How well do first-principles methods describe NaAg(CN)2 (C2/c)?

Volume
- calculated, r²SCAN: 17.14 Å³/atom
- calculated, HSE06: 18.61 Å³/atom
- lab: 17.61 Å³/atom (diffraction)